Computed values

At the DFT (PBE) level, a sheet of ScGe2SbS5 (+1.5% biaxial strain in its plane) (remark: doubtful) shows an electron affinity (EA) of 5.65 eV. In the lab, SnO2 (rutile (cassiterite), P42/mnm) shows a highest zone-centre phonon of 773 cm⁻¹ (Raman). According to DFT (PBEsol), α-PbO2-type SnO2 [Pbcn, #60] (remark: without LO-TO splitting) has a highest phonon wavenumber at q = 0 (without LO–TO splitting) of 713 cm-1. At the SCAN level, Hf2Zr2TiN5 [R-3m, #166] (remark: doubtful: the k-mesh, or the interpolation on it, may be too coarse) shows a density of electronic states g(E) within roughly 0.2 eV on either side of the Fermi level of 0.351 states/eV per atom. According to DFT (PBEsol), TaW2 [Fmmm, #69] (uniaxial strain ∥ [001]: -2.4%) has a V/N of 16.1 Å^3/atom. At the GFN1-xTB (tight binding) level, Ga3Al3As5Sb [P3m1, #156] (under biaxial strain of -3% in the (10-10) plane) shows a V/N of 22.8 Å^3/atom. At the DFT (PBEsol) level, TaZr2C3 [I4/mmm, #139] shows a V/N of 12.1 Å^3/atom. At the SevenNet-l3i5 (machine-learned potential) level, MnFe2NiB2 [Cmm2, #35] shows a Hill shear modulus of 101.0 GPa, an isotropic Young's modulus in the Voigt–Reuss–Hill (VRH) scheme of 265.9 GPa, a Poisson's ratio (Voigt–Reuss–Hill average) of 0.317, a longitudinal wave velocity of the polycrystalline aggregate of 7.076 km s⁻¹, a polycrystalline transverse sound velocity of 3.666 km s⁻¹ and a Debye temperature from elastic constants of 585.2 K. At the Stillinger-Weber (force field) level, CdHgZn2S4 [P3m1, #156] (under biaxial strain of -2% in the (0001) plane) shows an energy relative to the unstrained structure of 7.989 meV per atom and a mean biaxial stress (tension positive) of -2.824 GPa.